Within PBEsol, alpha-nickel(II) sulfide is found to have a K0 of 160 GPa. In experiments on it, the bulk modulus is 156 GPa (NiAs type, isothermal, powder XRD). TiMoN2 in #44 ((001) biaxial strain, ε = -2.4%) was studied in PBEsol, where its K0 equals 399 GPa. Ta in Im-3m was studied in PBEsol, where its K0 equals 208 GPa. Experimentally, Ta (Im-3m) has a bulk modulus of 200 GPa (bcc). Within PET-OMat-S (machine-learned potential), TaWN in P3m1 is found to have a K0 of 266 GPa. ZrTa3C4 in #221 was studied in PET-OMAD-S (machine-learned potential), where its K0 equals 283 GPa. Within PBEsol, C54 titanium disilicide in #70 (under 8 GPa) is found to have a K0 of 186 GPa. In experiments on TiSi2 (Fddd) at ambient pressure, the bulk modulus is 148.9 GPa (single crystal, Hill average of Nakamura's measured elastic constants). L12 NbZn3 in #221 was studied in PET-OMAD-S (machine-learned potential), where its K0 equals 134 GPa. Within PBEsol, VMoC in #119 is found to have a K0 of 231 GPa. NaHg2 in #191 was studied in PBEsol, where its K0 equals 33 GPa. Within LDA, CsCl-type CaCd is found to have a K0 of 42 GPa. Within PET-OMAD-S (machine-learned potential), CsRbH2 in P4/mmm is found to have a K0 of 13 GPa. TaSiC2 in #156 was studied in PBEsol, where its K0 equals 215 GPa.